* MgMoO4 (#63): DFT (PBEsol) cell volume per atom 13 A^3/atom; vs experimental value: MgMoO4 (C2/m): volume 13.23 Å³/atom (293 K, diffraction)
* MgHfIrRh (#216): SevenNet-l3i5 (machine-learned potential) cell volume per atom 16 A^3/atom
* Sr3STe2 (#164): PET-OMAD-S (machine-learned potential) cell volume per atom 33 A^3/atom
* Zn7S2Se2Te3 (#12): MACE-MPA-0 (machine-learned potential) cell volume per atom 22 A^3/atom
* Bi4Se3STe2 (#6): SevenNet-l3i5+D3(BJ) (machine-learned potential) cell volume per atom 30 A^3/atom
* SrYZn2Ga2 (P-3m1): r2SCAN meta-GGA cell volume per atom 22 A^3/atom
* Ti2Ta3WC3 (P3m1): r2SCAN meta-GGA cell volume per atom 13 A^3/atom
* LaRu2SiAs (#107), pressure: 6 GPa: PET-MAD-S 1.6 (machine-learned potential) cell volume per atom 17 A^3/atom
* Ti2PbO2 (#139): HSE06 hybrid DFT (remark: doubtful: the cell isn't fully relaxed) cell volume per atom 16 A^3/atom
* NaCdP (#194): r2SCAN meta-GGA cell volume per atom 22 A^3/atom
* LaTiAs2 (#166): rMS-RPBEl cell volume per atom 23 A^3/atom
* Sn3TeS2Se3 (P3m1): r2SCAN+rVV10 cell volume per atom 26 A^3/atom
* La4S2TeSeH4 (C2/m), +1.5% biaxial strain in the (010) plane: SevenNet-0 (machine-learned potential) cell volume per atom 20 A^3/atom
* Mg2Hg2Se3Te (P3m1), +2% biaxial strain in the (0001) plane: r2SCAN meta-GGA cell volume per atom 30 A^3/atom
* Cu3Y3SeS5 (#157): SOGGA cell volume per atom 22 A^3/atom
* Ti3VC2Si2 (#6): r2SCAN meta-GGA cell volume per atom 13 A^3/atom
* HgYOSe (C2): MACE-MPA-0 (machine-learned potential) (remark: doubtful) cell volume per atom 23 A^3/atom
* In2Ga2NSb3 (#25): r2SCAN+SOC cell volume per atom 26 A^3/atom
* In3B2As5 (R3m): SevenNet-l3i5 (machine-learned potential) cell volume per atom 23 A^3/atom
* MgBeSn2P2As2 (#1): r2SCAN meta-GGA cell volume per atom 24 A^3/atom
* Te2P2S (#166): r2SCAN+D3(BJ) cell volume per atom 23 A^3/atom
* CaLa2Zn3 (P4/mmm): r2SCAN meta-GGA cell volume per atom 26 A^3/atom
* InMnGaF6 (P312): r2SCAN+rVV10 cell volume per atom 16 A^3/atom
* SiGeN2O (#1), +1.5% equibiaxial strain in (001): DFT (PBEsol) cell volume per atom 13 A^3/atom